First-principles data

[HSE06] distrontium stannate in Cmce, orthorhombic, lead substitutional on tin (Pb_{Sn}), 1 out of 4 (remark: doubtful: the cells may differ in a second way, such as a distortion that only some of them made, so their differences needn't come from the stated change): calculated largest eigenvalue gap in the neighborhood of the Fermi level = 3.881 eV, calculated electronic gap between occupied and empty levels = 3.881 eV; vs measured: undoped Sr2SnO4 (Cmce): optical gap 4.6 eV (roughly, at an unstated temperature, by optical absorption)
[HSE03] BaSnNb2O8 in C2/m, monoclinic, (100) surface, 13.5 Å slab: ionization energy = 6.74 eV
[PET-OMAD-S (machine-learned potential)] LaAu3As2 in P-1, triclinic (remark: without LO-TO splitting): highest phonon wavenumber at q = 0 (without LO–TO splitting) = 202 1/cm
[TM] A15 Ta3Au, silver substitutional on tantalum (Ag_{Ta}), 1 out of 24 (remark: doubtful: it includes the strain energy of another functional's geometry): substitution energy = 0.84 eV